DFT results

With PBEsol, we obtain for tetragonal HfOSe [P4/nmm, #129] a V/N of 14.3 Å^3/atom. Calculations on hexagonal nickel nitride ((10-10)-plane biaxial strain: +2%) with PBEsol+DMFT yield a maximum PM-phase persistent d-shell moment of 0.108 Bohr magnetons, a largest instantaneous d-shell moment m_inst of 1.074 Bohr magnetons and a m*/m_band of 1.574. With SevenNet-0 (machine-learned potential), we obtain for tetragonal CsLaGe2O6 [P4/mmm, #123] a bulk modulus K of 143 GPa. Calculations on In2Ga3AlAs6 [C222] (+3% biaxial strain in the (001) plane, other dimensions held) with r²SCAN yield a ⟨σ_∥⟩ (tension positive) of 3.959 GPa. With LDA, we obtain for triclinic PbSnS2 [P-1, #2] a hole conductivity effective mass (directional harmonic mean) of 0.203 m_0. With PBEsol, we obtain for tetragonal RuNi3Cu4 [P-4m2, #115] a Hill shear modulus of 71.99 GPa, a VRH Young's modulus of 192.2 GPa, a C11 of 246.9 GPa, a C12 of 166.9 GPa, a C13 of 169.6 GPa and a C33 of 236.6 GPa. With r²SCAN, we obtain for SiO2 [P6322] (-2.4% uniaxial strain along [11-20]) a calculated minimum direct band gap of 6.291 eV. Measurements on unstrained SiO2 (P42/mnm) find an optical gap of 8.75 eV (single crystal, 290 K, optical absorption threshold). With HSE06, we obtain for tetragonal Ag3TlGa2Se6 [I-4, #82] a formation energy of -0.48 eV/atom. Calculations on tetragonal NaBiSn2O6 [P4/mmm, #123] with r2SCAN+rVV10 yield a calculated band gap of 2.63 eV. Calculations on phi-AgIn2 (+1.5% uniaxial deformation along [110]) with HSEsol yield a V/N of 21.6 Å^3/atom. In experiments on unstrained AgIn2 (I4/mcm), the volume is 22.17 Å³/atom (diffraction). Calculations on copper aluminate spinel (9 GPa) with PBEsol yield a V/N of 9.1 Å^3/atom. Experiment gives CuAl2O4 (Fd-3m) at ambient pressure a volume of 9.33 Å³/atom (diffraction). With r²SCAN, we obtain for SrCaTi4O8 [Amm2] a V/N of 11.0 Å^3/atom.